{"compound": "titanium(III) nitride", "system": "(001) plane strained biaxially by +2.25%", "method": "DFT (PBE)", "density [g/cm^3]": 5.179, "avg. NN distance rNN [Å]": 2.104, "minimum first-shell distance around N [Å]": 2.104, "d_max from N to its first coordination shell [Å]": 2.171, "strain perpendicular to the (001) plane [%]": -0.949, "experiment": "unstrained TiN (face-centred cubic, Fm-3m): density = 5.43 g/cm³"}
{"compound": "BaK₂S₂", "space_group": "#164", "method": "DFT (PBEsol)", "density [g/cm^3]": 2.933, "avg. NN distance rNN [Å]": 3.076, "a-axis lattice constant [Å]": 4.806, "lattice parameter c [Å]": 7.914, "average nearest-neighbor distance at the 4-coordinate K site [Å]": 3.109}
{"compound": "K2NiF4-type Sr₂CrO₄", "method": "DFT (PBE)", "density [g/cm^3]": 5.234, "avg. NN distance rNN [Å]": 2.105, "a-axis lattice constant [Å]": 3.810, "lattice parameter c [Å]": 12.73, "average nearest-neighbor distance at the 6-coordinate Cr site [Å]": 1.935, "experiment": "a = 3.819, c = 12.505 Å (powder XRD)"}
{"compound": "TaWO₄", "space_group": "#65", "method": "DFT (PBE)", "density [g/cm^3]": 10.17, "avg. NN distance rNN [Å]": 2.009, "a-axis lattice constant [Å]": 7.064, "lattice parameter b [Å]": 7.111, "lattice parameter c [Å]": 2.788, "average nearest-neighbor distance at the 6-coordinate W site [Å]": 2.042}